Computed values

1. platinum monosilicide in P63/mmc: DFT (PBE) mean density of states in a window of roughly ±0.2 eV centred on E_F 0.346 states/eV per atom, mean Fermi speed 9.009 10⁵ m/s
2. Si2GeSn in R3m, +1.5% [11-20]/[0001] shear strain: PW91 mean density of states in a window of roughly ±0.2 eV centred on E_F 0.048 states/eV per atom, energy difference ΔE with respect to the unstrained lattice 0.682 meV per atom, shear stress 0.566 GPa
3. VNiP in F-43m: DFT (LDA) mean density of states in a window of roughly ±0.2 eV centred on E_F 0.893 states/eV per atom, mean Fermi speed 1.780 10⁵ m/s, near-E_F spin polarization 57.55 %, maximum spin magnetic moment on a single atom 1.429 μ_B
4. HfTa2Mo2C5 in C2/m: DFT (r2SCAN) mean density of states in a window of roughly ±0.2 eV centred on E_F 0.278 states/eV per atom
5. Ta2WGe6 in C222, -1.5% [100] uniaxial strain: DFT (PBE) mean density of states in a window of roughly ±0.2 eV centred on E_F 0.307 states/eV per atom, energy difference ΔE with respect to the unstrained lattice 3.065 meV per atom, longitudinal stress in uniaxial tension (+) or compression (−) -3.917 GPa
6. AuSb4 in Ccce: LAK (remark: doubtful) mean density of states in a window of roughly ±0.2 eV centred on E_F 0.390 states/eV per atom
7. calcium metal in P63/mmc: RPBE mean density of states in a window of roughly ±0.2 eV centred on E_F 1.284 states/eV per atom, mean Fermi speed 2.990 10⁵ m/s
8. Li2VSe2 in Fmm2, +2% biaxial strain in the (001) plane: PW91 mean density of states in a window of roughly ±0.2 eV centred on E_F 0.513 states/eV per atom, near-E_F spin polarization 99.94 %, maximum spin magnetic moment on a single atom 2.918 μ_B
9. Be2BiCl in P3m1: RPBE+D3 mean density of states in a window of roughly ±0.2 eV centred on E_F 0.182 states/eV per atom
10. Sr2ScReO6 in Fm-3m, biaxial ε_∥ = +2.25%, (001) plane: PW91 mean density of states in a window of roughly ±0.2 eV centred on E_F 0.426 states/eV per atom
11. CoNi3 in I4/mmm, +3% strain along [001], no Poisson relaxation: DFT (PBEsol) mean density of states in a window of roughly ±0.2 eV centred on E_F 1.300 states/eV per atom, mean Fermi speed 2.582 10⁵ m/s, near-E_F spin polarization -74.41 %, maximum spin magnetic moment on a single atom 1.758 μ_B, energy difference ΔE with respect to the unstrained lattice 8.752 meV per atom, longitudinal stress in uniaxial tension (+) or compression (−) 9.135 GPa; vs measured: unstrained CoNi3 (alloy, Fm-3m): ordered moment = 1.9 μB (for Co, neutron diffuse scattering)
12. Ti2TaWRu4 in P4/mmm: DFT (PBE) mean density of states in a window of roughly ±0.2 eV centred on E_F 1.249 states/eV per atom